Simulation summary

[revTPSS] titanite-type CaSi2O5 (No. 15): volume = 10.2 Å³ per atom [measured: volume = 10.00 Å³/atom (diffraction)]